Crystal & Space group & Case & Functional & Remark & Result & observed \\
\hline
scheelite strontium tungstate & - & +4.5% [001]/[100] shear strain & M05 & - & calculated band gap 7.16 eV & - \\
Mo1 Re1 S6 Sn1 & P3m1 & - & DFT (LDA) & - & calculated band gap 0.00 eV & - \\
bismuth selenide & P31c & ε$_{biax}$ = -1% in the (10-10) plane & DFT (PBEsol) & - & cell volume per atom 28.3 Å^3/atom & unstrained Bi2Se3 (R-3m): volume = 28.38 Å³/atom (diffraction) \\
Cr1 Ge1 V6 & R-3 & - & DFT (r2SCAN) & - & cell volume per atom 13.0 Å^3/atom & - \\
Fe6Ga2N & P4/mmm & - & DFT (r2SCAN) & doubtful & formation enthalpy -0.10 eV atom⁻¹ & - \\
Mn2NiO8 & P-3 & spins 120° spiral & DFT (LDA) & doubtful: the cell may not be fully relaxed & maximum atom-resolved spin moment 0.963 μB & - \\
C6H2B2Cl2O4 & P-1 & at 2 GPa & HSE06+D3 & - & calculated band gap 4.30 eV & - \\
C$_{14}$H$_{18}$Ag$_{2}$Cl$_{4}$N$_{2}$ & C2/m & +3% biaxial strain parallel to (001), zero out-of-plane strain & HISS & doubtful & electron band mass 1.53 m₀ & - \\
Al4 Co1 Mn1 O8 & F-43m & - & DFT (PBEsol) & not the ground state & bulk modulus K 200 GPa & - \\
S5 Se1 W3 & P3m1 & - & HSE06+D3(BJ) & - & calculated direct band gap 1.823 eV & - \\
Au1 Cr3 & Pm-3n & fixed V$_{3}$Au cell & PET-OMat-S (machine-learned potential) & - & bulk modulus K 175 GPa & - \\
N2 Rb1 V1 & Fd-3m & - & PET-MAD-S 1.6 (machine-learned potential) & - & formation enthalpy -0.98 eV atom⁻¹ & - \\
K2AgAuS2 & C2/m & - & DSH & - & calculated direct band gap 4.273 eV & - \\
Ni2 Si3 V1 & R3m & - & DFT (PBEsol) & - & formation enthalpy -0.42 eV atom⁻¹ & - \\
Au1 Cs5 O2 Se1 & P4/mmm & - & LAK & doubtful & harmonic average of the effective mass of holes over crystal directions 1.958 m₀ & - \\
Mg3 Mn1 O4 & Cmmm & - & PBEsol+DMFT & not the ground state & max. long-lived d moment (PM state) 4.837 μB; highest instantaneous on-site magnetic moment of the d electrons 4.853 μB & - \\